First-principles data

| Formula | Space group | System | Method | Result | expt. |
|---|---|---|---|---|---|
| Mg4IrPdIn2 | P-6m2 | - | r2SCAN | average Bader volume of Mg 7.1 Å^3; average Bader volume of Ir 41.0 Å^3; average Bader volume of Pd 35.4 Å^3; average Bader volume of In 25.8 Å^3 | - |
| Y2Cu2O2TeSe | P4mm | - | r2SCAN | Y 4d PDOS per atom integrated over occupied states 1.3; centroid of the occupied Y 4d PDOS (E_VBM = 0) -4.70 eV; Cu 3d PDOS per atom integrated over occupied states 9.8; centroid of the occupied Cu 3d PDOS (E_VBM = 0) -2.40 eV; O 2p PDOS per atom integrated over occupied states 4.9; centroid of the occupied O 2p PDOS (E_VBM = 0) -4.46 eV | - |
| rhodochrosite (manganese carbonate) | - | - | r2SCAN+U shifted to the HSE06 gap | ordinary refractive index at 589 nm 1.84; refractive index nc at 589 nm 1.63 | refractive index = 1.817 (rhodochrosite, at 589 nm, in the basal plane), refractive index = 1.597 (at 589 nm, along c, extraordinary index in visible light) |
| Fr3Rb2AuSb2 | R-3m | 121Sb Mössbauer resonance | r2SCAN+rVV10 | isomer shift at Sb nuclei (InSb standard) 0.93 mm/s; Sb quadrupole coupling constant -5.68 mm/s; Vzz at the Sb nucleus 13.0 ×10²¹ V/m²; Sb quadrupolar asymmetry parameter ηQ 0.00 | - |